Computed values

Crystal; Symmetry; Case; expt.; Functional; Remark; Result
monoclinic YTi2TaO8; C2/m; -; -; DFT (r2SCAN); -; "EFG V_zz (Y) 7.67 ×10²¹ V/m²; electric field gradient asymmetry η at the yttrium nucleus 0.97; EFG V_zz (Ti) 6.19 ×10²¹ V/m²; electric field gradient asymmetry η at the titanium nucleus 0.32; Ti quadrupolar coupling constant C_Q (absolute value) 36.9 MHz; highest nuclear quadrupole resonance frequency of titanium 7.84 MHz"
tetragonal Ta2FeIr9; P4/mmm; -; -; DFT (r2SCAN); -; formation energy from the elements -0.53 eV atom⁻¹
monoclinic bismuth orthoborate; P2/c; -; -; r2SCAN + SOC; -; "magnitude of the valence-band spin splitting 0.00 meV; valence-band spin-splitting coefficient α 0.00 eV Å; conduction-band spin splitting 0.00 meV; spin-splitting parameter α of the conduction band 0.00 eV Å"
rhombohedral Li3Sm3ZrSe8; R-3m; -; -; hybrid DFT (HSE06); 4f levels left out; computed band gap E_g 1.78 eV
monoclinic CuZnCoF6; C2/c; -; -; r2SCAN+U; -; compression modulus 90 GPa
tetragonal ordered MgIn3.75Ga0.25; P4/mmm; -; -; DFT (r2SCAN); -; "d_NN(In–Ga) 3.24 Å; In–In nearest-neighbor distance 3.24 Å; d_NN(Mg–In) 3.24 Å"
triclinic La2CuRuO6; P-1; -; -; r2SCAN+U; -; "mean Bader effective charge Q_B of La 2.15 e; mean Bader effective charge Q_B of Cu 1.17 e; mean Bader effective charge Q_B of Ru 1.83 e; mean Bader effective charge Q_B of O -1.22 e"
rhombohedral La2(C3H2O6)3·6H2O; R32; -; -; r2SCAN+rVV10; -; compression modulus 38 GPa
orthorhombic Mn2O3Br; Pnma; -; -; r2SCAN+U; -; magnetic moment per atom 0.00 μB/atom
Ta2NiRu; I4/mmm; 99Ru Mössbauer spectrum; -; DFT (r2SCAN); -; "Ru IS vs. Ru metal 0.15 mm/s; Mössbauer quadrupole coupling of ruthenium -0.04 mm/s; EFG V_zz (Ru) -0.55 ×10²¹ V/m²; electric field gradient asymmetry η at the ruthenium nucleus 0.00"
rhombohedral Y4RhCu2Zn; R-3m; -; -; DFT (r2SCAN); -; "Zn 3d electron count per atom (filled states) 9.9; E_F-referenced center of mass of the occupied Zn 3d partial DOS -7.19 eV"
orthorhombic K2Mo2O5(SeO3)2; Pnma; -; -; DFT (r2SCAN); -; "electron DOS mass m_de 8.6 m₀; CB effective density of states at 300 K 6.3e+20 cm^-3; energy separation to the next conduction band 0.00 eV; m_h 6.0 m₀; density of states effective mass of holes 9.0 m₀; VB effective density of states at 300 K 6.8e+20 cm^-3"
tetragonal Ca2Ir4GaGe3; P-4m2; -; -; DFT (r2SCAN); -; "R(450 nm) 53 %; R(550 nm) 51 %; R(633 nm) 56 %; R(650 nm) 56 %"
tetragonal Sc2HfGaC; P4/mmm; -; -; DFT (r2SCAN); -; "R(450 nm) 55 %; R(550 nm) 51 %; R(633 nm) 48 %; R(650 nm) 48 %"
Pt7Zn3; C2/m; -; -; DFT (r2SCAN); -; "modulus of rigidity 71.0 GPa; modulus of elasticity 193 GPa; transverse contraction ratio 0.36; volumetric mass density 17.6 g/cm3; bulk modulus B 225 GPa; universal anisotropy 0.58"
TlBr2; Pnna; -; -; r2SCAN+rVV10; -; "B/G 2.87; v_l 2.03 km s⁻¹; transverse sound velocity 0.99 km s⁻¹; average sound velocity 1.11 km s⁻¹; Debye temperature θ_D 101 K; κ_min 0.21 W/mK"
cubic Cs2AgAuCl6; Fm-3m; -; volume 28.53 Å³/atom (diffraction); r2SCAN+rVV10; -; mean atomic volume 26.6 A^3/atom
orthorhombic ZnScAlO4; Imma; -; -; DFT (r2SCAN); -; "second-order elastic constant C44 117 GPa; second-order elastic constant C55 117 GPa; second-order elastic constant C66 61.9 GPa"
hexagonal CaRh6Sb4; P-6m2; -; -; DFT (r2SCAN); -; "ε″ (interband, 3 eV) 12; ε″ (interband, 5 eV) 7.9"
cubic Mn2Cm2O7; Fd-3m; -; -; r2SCAN+U; -; density of states at the Fermi energy 0.020 per eV per atom
monoclinic Y8Pd2Cu; C2/m; -; -; DFT (r2SCAN); -; formation energy from the elements -0.33 eV atom⁻¹
CaAcPuO6; P-31c; -; -; DFT (r2SCAN); -; mean atomic volume 16.4 A^3/atom
Sr2Pt3AuBi4; P-4m2; -; -; r2SCAN+rVV10; -; "ω_p 3.79 eV; rms band velocity at the Fermi level 6.11 ×10⁵ m/s; figure of merit ρ_0λ 22.1 ×10⁻¹⁶ Ω m²; smallest principal plasma frequency 2.57 eV; largest intraband plasma frequency 4.26 eV; product of bulk resistivity and mean free path (ρ_0λ) along the optimal axis 18.1 ×10⁻¹⁶ Ω m²"
Tl3Au2Br7; I4/mmm; -; -; r2SCAN+rVV10; -; formation energy from the elements -0.55 eV atom⁻¹